Simulation summary

Task: estimate the SOGGA result for orthorhombic ZnSn2O3 (Pmmn).
Answer: theoretical minimum direct band gap 1.387 eV

Q: What does GW (G₀W₀@r²SCAN) give for the (100) facet of tetragonal Ga2CaSiN4 (I-42m) (7.4 Å slab)?
A: The theoretical minimum direct band gap is 1.583 eV.

Task: estimate the HSEsol result for rhombohedral In4CdSb4S (R3m).
Answer: theoretical minimum direct band gap 0.161 eV

Task: estimate the HISS result for the (100) surface of SrTe3 (P-421m) (3.9 Å film).
Answer: theoretical minimum direct band gap 1.970 eV

Task: estimate the HSE06 hybrid DFT result for the (110) facet of orthorhombic SnCu2S3 (Cmc21) (11.4 Å slab).
Answer: theoretical minimum direct band gap 1.228 eV

Q: What does sX-LDA give for the (001) facet of orthorhombic YbBr2 (Pnnm) (10.6 Å slab) (remark: 4f levels left out)?
A: The theoretical minimum direct band gap is 4.945 eV.

Task: estimate the HSE12 result for the (110) facet of orthorhombic HgCu2GeSe2Te2 (Fmm2) (14.9 Å slab) (remark: doubtful).
Answer: theoretical minimum direct band gap 0.759 eV

Task: estimate the HISS+SOC result for the (110) facet of cubic AgScFr2Cl6 (Fm-3m) (11.0 Å slab).
Answer: theoretical minimum direct band gap 5.260 eV

Task: estimate the HSE06@PBE result for the (10-10) surface of PbCdSe2 (P63mc) (11.0 Å film).
Answer: theoretical minimum direct band gap 1.988 eV

Task: estimate the DFT-LDA result for monoclinic Ga2SSeTe (Cm).
Answer: theoretical minimum direct band gap 0.557 eV

Task: estimate the HISS+SOC result for orthorhombic Zn4CdS3Te2 (Imm2).
Answer: theoretical minimum direct band gap 1.897 eV

Q: What does HSE06 hybrid DFT give for the (001) surface of Y2SnTe4 (C2/m) (20.3 Å film)?
A: The theoretical minimum direct band gap is 1.210 eV.

Task: estimate the HISS result for the (010) facet of monoclinic NbRhO4 (P2/c) (17.1 Å slab).
Answer: theoretical minimum direct band gap 3.363 eV

Experimentally, bulk BaSe3 (P-421m) has a smallest direct gap of 1.7 eV (powder, optical absorption edge).
Q: What does DFT (PBEsol) give for the (001) facet of orthorhombic BaSe3 (Cmcm) (11.7 Å slab)?
A: The theoretical minimum direct band gap is 0.566 eV.

Task: estimate the HSE06 hybrid DFT result for the (010) facet of monoclinic SnGeSeTe (Cc) (12.6 Å slab).
Answer: theoretical minimum direct band gap 0.875 eV

Q: What does HSE06 hybrid DFT give for the (111) facet of cubic RuMg2H6 (Fm-3m) (7.6 Å slab)?
A: The theoretical minimum direct band gap is 4.442 eV.